Simulation summary

r2SCAN predicts that Re₇B₃ (#186) has a density of 18.63 g/cm³, an energy above competing phases of 12 meV/atom, a cohesive energy of 7.38 eV/atom and a states at Fermi level of 0.47 per eV per atom. In experiments on Re7B3 (P63mc), the density is 18.63 g/cm³ (hexagonal, theoretical density).
r2SCAN predicts that Mg₂ScRuO₆ (#2) has a largest atomic moment of 1.52 μB, a magnetisation of 0.00 T and a lead of parallel spins over the best other order of -5 meV per magnetic atom.
HSE06 predicts that KMoF₄ (#15) has a calculated least direct gap of 3.68 eV.
r2SCAN predicts that KPt4P (C2/m) has a volume of 20.3 Å³/atom.
G0W0 with the Wannier-Mott model (from r2SCAN) gives Ag2PdCl5 (P-1) an energy of the lowest direct exciton by G0W0 and the Bethe-Salpeter equation of 0.43 eV.
PBE gives VFeSb (F-43m) a bulk modulus of 161 GPa.
evGW0 gives CdP2O6 (P212121) a calculated band gap of 7.56 eV.
HSE06 gives Ruddlesden-Popper rubidium tetrachlorocadmate a calculated least direct gap of 5.00 eV.
PBE gives Lu₄Ta₂O₁₁ (#3) a volume of 13.1 Å³/atom.
PBEsol predicts that rhombohedral perovskite potassium metaniobate has a volume of 12.8 Å³/atom. In experiments on KNbO3 (P4mm), the volume is 12.98 Å³/atom (diffraction).
r2SCAN gives Lu₂Cu₃Al (#194) a volume of 16.6 Å³/atom.
r2SCAN predicts that Sr₂Mn₂RhSb₄ (#99) has a formation energy of -0.73 eV/atom.